Experimentally, unstrained Ti3Cu4 (I4/mmm) has a volume of 13.86 Å³/atom (diffraction).
Task: estimate the EAM (force field) result for Ti3Cu4 (I4/mmm) (-2.4% uniaxial strain along [001]).
Answer: volume 14 Å³ per atom

Q: What does r2SCAN meta-GGA give for tetragonal RuTaHf$_2$ (P4/mmm, tetragonal)?
A: The volume is 18 Å³ per atom.

Task: estimate the HSE06 hybrid DFT result for tetragonal MgAg$_2$SiTe$_4$ (I$\bar{4}$, tetragonal).
Answer: volume 31 Å³ per atom

Task: estimate the HSE06 hybrid DFT result for MgC2 (P42/mnm) (+1.6% biaxial strain in the (001) plane).
Answer: volume 13 Å³ per atom

As measured, C2H7NS (Cc) has a volume of 9.54 Å³/atom (193 K, diffraction).
Q: What does r2SCAN+rVV10 give for monoclinic C$_2$H$_7$NS (Cc, monoclinic)?
A: The volume is 9 Å³ per atom.

Task: estimate the MS-B86bl result for rhombohedral NaInO$_2$ (sodium indate) (R$\bar{3}$m, rhombohedral) (-2.4% uniaxial strain along [1-100]).
Answer: volume 13 Å³ per atom

Q: What does r2SCAN meta-GGA give for K2FeSe2O6 (R-3m)?
A: The volume is 15 Å³ per atom.

Task: estimate the SevenNet-0 (machine-learned potential) result for rhombohedral Ti$_2$Te$_3$ (R$\bar{3}$, rhombohedral).
Answer: volume 25 Å³ per atom

Task: estimate the DFT (PBEsol) result for orthorhombic Zn$_2$Co$_3$B$_2$ (Cmmm, orthorhombic) (no spin).
Answer: volume 10 Å³ per atom

Q: What does DFT (PBEsol) give for Nd2FeCrO6 (P4/mmm)?
A: The volume is 11 Å³ per atom.

Q: What does r2SCAN+D3(BJ) give for rhombohedral MoNbS$_2$Se$_2$ (R3m, rhombohedral)?
A: The volume is 20 Å³ per atom.

Task: estimate the DFT (PBEsol) result for orthorhombic CuIr$_2$Zr$_3$ (Cmmm, orthorhombic) (-1.5% uniaxial strain along [001]).
Answer: volume 17 Å³ per atom